[r2SCAN+D3(BJ)] triclinic C₈H₇BrO₂ in P-1: theoretical band gap = 2.6 eV
[HSE06@PBE] α-beryllium diiodide: theoretical band gap = 4.8 eV
[r2SCAN] monoclinic B₃Ga₂N₅ in Cm, -0.75% biaxial strain in the (010) plane: theoretical band gap = 3.5 eV
[HSE12] A15 V3Ge in Pm-3n, +3.38% shear strain between [001] and [110]: theoretical band gap = 0.0 eV [experimental value: unstrained V3Ge (Pm-3n): band gap = 0 eV (a metal, no gap)]
[r2SCAN] tetragonal Ba₅Mg in P4/mmm: theoretical band gap = 0.0 eV
[PBEsol+SOC] tetragonal AgCoPt₄Ru₂ in P4/mmm: theoretical band gap = 0.0 eV
[HSE06] triclinic CdHgO₆V₂ in P1, P1 order with 100% unlike pairs: theoretical band gap = 1.4 eV
[mBJ] monoclinic lead zirconium oxide in P2₁/m, -2.4% uniaxial strain along [010]: theoretical band gap = 3.5 eV
[AM05] monoclinic Cu₂Se₃Si in Cc, +0.75% biaxial strain in the (010) plane: theoretical band gap = 0.4 eV
[HSE06] tetragonal gadolinium orthovanadate in I4₁/amd, +1.5% uniaxial strain along [110]: theoretical band gap = 4.4 eV
[HSE06] rhombohedral AuF₆Rb in R-3, -0.5% biaxial strain in the (0001) plane: theoretical band gap = 4.6 eV
[LDA] orthorhombic As₂K₂Sn in Ibam, +1.6% uniaxial strain along [010]: theoretical band gap = 0.6 eV